Calculations on CoRu2Ni2Si10 in Imm2 with MACE-MPA-0 (machine-learned potential) yield a mean atomic volume of 14.1 Å³/atom.
Calculations on Na3Li3Bi2 in P-6m2 with PET-OMAD-S+D3(BJ) (machine-learned potential) yield a mean atomic volume of 24.2 Å³/atom.
With DFT-PBEsol, we obtain for Li2TaNbO6 in R3 a mean atomic volume of 10.5 Å³/atom.
Calculations on SnSi2 in P3m1 with DFT-PBE yield a mean atomic volume of 25.3 Å³/atom.
Calculations on Mo2WO9 in P-3m1 with DFT-r2SCAN yield a mean atomic volume of 13.6 Å³/atom.
With DFT-PBE, we obtain for PtPd2NiSi3Ge in Pm a mean atomic volume of 15.0 Å³/atom.
With DFT-PBEsol, we obtain for In2AlGaO6 in Cm a mean atomic volume of 12.1 Å³/atom.
Calculations on Na2Te in I4/mmm with DFT (LDA) yield a mean atomic volume of 30.0 Å³/atom. In the lab, Na2Te (Fm-3m) shows a volume of 32.60 Å³/atom (diffraction).
With SevenNet-l3i5 (machine-learned potential), we obtain for Ta2O5 in Pmmn a mean atomic volume of 14.2 Å³/atom. Experiment gives Ta2O5 (Pmmm) a volume of 12.73 Å³/atom (diffraction).
With DFT-r2SCAN, we obtain for Cd5S4Se in R3m a mean atomic volume of 26.0 Å³/atom.
With MACE-MPA-0 (machine-learned potential), we obtain for Ge3Sn in P2_1/m a mean atomic volume of 26.4 Å³/atom.
Calculations on Mo3Co2Si3 in Cmcm with DFT-PBE yield a mean atomic volume of 13.1 Å³/atom.
With PBE+D3, we obtain for chalcopyrite CuGaSe2 a mean atomic volume of 22.1 Å³/atom. When it is measured, the volume is 21.76 Å³/atom (293 K, diffraction).
With DFT-PBEsol, we obtain for La2ScTl9 in P-3m1 a mean atomic volume of 26.4 Å³/atom.
With DFT-PBE, we obtain for Cd4Te3S in P-43m a mean atomic volume of 33.6 Å³/atom.
Calculations on GaAlAs2 in Pmn2_1 with DFT-PBEsol yield a mean atomic volume of 22.8 Å³/atom.